First-principles data

Formula & Symmetry & Case & expt. & Method & Remark & Result \\
\hline
orthorhombic Cu$_{3}$BiS$_{3}$ & P2$_{1}$2$_{1}$2$_{1}$, #19 & - & a = 6.716, b = 7.723, c = 10.395 Å (diffraction, on the paper's own axes) & LDA & it relaxed far from the starting structure & cell parameter a 6.206 Å; b-axis lattice constant 7.352 Å; lattice parameter c 10.406 Å \\
orthorhombic Ag$_{2}$NbS$_{8}$P$_{2}$ & Pnma, #62 & - & a = 12.219, b = 26.372, c = 6.752 Å (diffraction, on the paper's own axes) & AM05 & - & cell parameter a 12.293 Å; b-axis lattice constant 26.273 Å; lattice parameter c 6.817 Å \\
antifluorite sodium selenide & Fm$\bar{3}$m, #225 & - & a = 6.823 Å (antifluorite) & r2SCAN & - & cell parameter a 6.799 Å \\
rock-salt silver chloride & Fm$\bar{3}$m, #225 & - & cohesive energy 127 kcal/mol (six-coordinate structure) & r²SCAN+rVV10 & - & crystal cohesive energy 2.91 eV/atom \\
orthorhombic iodine & - & geometry from r2SCAN plus rVV10 nonlocal correlation & band gap 1.35 eV (electrical and photoconductivity measurements) & DD-RSH-CAM with spin-orbit coupling & - & calculated E$_{g}$ 1.52 eV \\
defect chalcopyrite zinc indium telluride & - & - & - & vdW-DF2 & - & atomic volume 38.3 A^3/atom \\
SrBi2Nb2O9 & Cmc21 & - & - & vdW-DF2 & - & formation energy -2.60 eV/atom \\
orthorhombic tungsten ditelluride & - & - & WTe2 (1T' monolayer, Pmn21): band gap 0.06 eV (monolayer, film, ARPES) & r²SCAN+D4 & - & calculated E$_{g}$ 0.00 eV \\
rock-salt uranium monoxide & - & - & - & HSE06 & - & spin moment of uranium 1.77 μB \\
monoclinic molybdenum dioxide & - & - & cohesive energy 6.03 eV per atom (heats of formation) & r²SCAN+rVV10 & - & crystal cohesive energy 6.06 eV/atom \\
hexagonal V$_{6}$BaO$_{11}$ & P6$_{3}$/mmc, #194 & - & - & rev-vdW-DF2 & - & calculated E$_{g}$ 0.00 eV \\
cadmium tin phosphide chalcopyrite & - & - & band gap 1.17 eV (chalcopyrite, 298 K, direct) & BEEF-vdW & - & calculated E$_{g}$ 0.26 eV \\
fluorite-type strontium fluoride & - & at the r2SCAN+D4 geometry & refractive index 1.438 (at 589 nm, 298 K) & r2SCAN & of the electrons alone, at long wavelengths & n 1.47; birefringence Δn 0.000 \\
BaGa4Se7 & Pc & - & - & PBE & - & formation energy -0.88 eV/atom \\
CdI2-type nickel ditelluride & - & - & - & revPBE & - & spin moment of nickel 0.00 μB \\
zircon dysprosium vanadate & - & - & C11 242 GPa (tetragonal I4_1/amd, 298 K, Brillouin scattering), C12 50 GPa & LAK & - & polycrystalline shear modulus G 52.7 GPa; isotropic Young's modulus 141 GPa; polycrystalline Poisson's ratio ν 0.335; C11 251 GPa; C12 55.0 GPa; C13 92.3 GPa \\